Computed values

According to PBEsol, rhombohedral Ge2Si2C (R3m, no. 160) has a lattice constant a of 3.597 Å, a lattice constant c of 45.28 Å, a density of 4.192 g/cm³, a mean distance to the nearest neighbour of 2.117 Å, a shortest distance from Si to its first shell of neighbours of 1.901 Å and a longest distance from Si to its first shell of neighbours of 2.341 Å.
According to r²SCAN, Sr2H3NO6 (P-62m) has a mean electron mass of 2.48 electron masses.
According to LDA, trigonal ordered Sn0.375Ge0.375Si0.25 (P3m1, no. 156) (remark: doubtful) has an elastic constant C44 of 33.27 GPa, a Poisson's ratio (Hill average) of 0.247, a Vickers hardness (empirical estimate) of 5.470 GPa, a longitudinal speed of sound in a polycrystal of 4.548 km/s, a transverse speed of sound in a polycrystal of 2.637 km/s and an elastic Debye temperature of 297.5 K.
According to PBEsol, TlCuMnN2 (P-4m2) has a volume of 15.5 Å³ per atom.
According to r2SCAN+D3(BJ)-ATM, tetragonal ordered Cd0.25Hg0.75Te (P-4m2, no. 115) has a volume of 35.0 Å³ per atom.
In the lab, KLuS2 (R-3m) at ambient pressure shows a volume of 24.61 Å³/atom (301 K, diffraction). At the r²SCAN level, rhombohedral potassium lutetium sulfide (R-3m, no. 166) (at a pressure of 2 GPa) shows a volume of 23.9 Å³ per atom.
According to PBE, tetragonal SrAl2ZrO6 (P4/mmm, no. 123) (at a pressure of 8 GPa) has a hole mass (harmonic mean over directions) of 0.780 m_e.
According to PET-OMAD-S+D3(BJ) (machine-learned potential), rhombohedral CdSnS2 (R3m, no. 160) has an energy of formation of -0.38 eV per atom.
According to PBE+D3(BJ), tetragonal La3In4Ge (I4/mcm, no. 140) ((110) in-plane biaxial strain of +1.5%) has a density of states within about 0.4 eV of the Fermi level of 0.566 states/eV per atom.
According to PBEsol, orthorhombic LaTaN2O (Fmmm, no. 69) has a density of 9.352 g/cm³, a mean distance to the nearest neighbour of 2.137 Å, a lattice constant a of 7.856 Å, a lattice constant b of 7.974 Å, a lattice constant c of 8.251 Å and a mean distance from the La site to its 4 nearest neighbours of 2.532 Å.
At the PBEsol level, YNbO4 (P2/c) shows a mean electron mass of 1.79 electron masses.
According to PBEsol, orthorhombic ordered Mg0.625Cd0.375S (P222, no. 16) (-1% uniaxial strain parallel to [100]) has a volume of 23.3 Å³ per atom.
At the PBE+D3(BJ) level, PbFCl-type SrFBr (-2% uniaxial strain parallel to [110]) shows a mean electron mass of 0.33 electron masses.
According to PBEsol+U, tetragonal PbZnTe2 (P-4m2, no. 115) has a theoretical smallest direct gap of 1.324 eV.
At the HSE06 level, trigonal ordered WSe1.25Te0.75 (P3m1, no. 156) (-0.5% uniaxial strain parallel to [1-100]) shows a theoretical band gap of 1.06 eV.
At the r²SCAN level, trigonal NbMo2CN2 (P3m1, no. 156) (applied [0001]–[11-20] shear of +3%) shows a density of states within about 0.2 eV of the Fermi level of 0.317 states/eV per atom.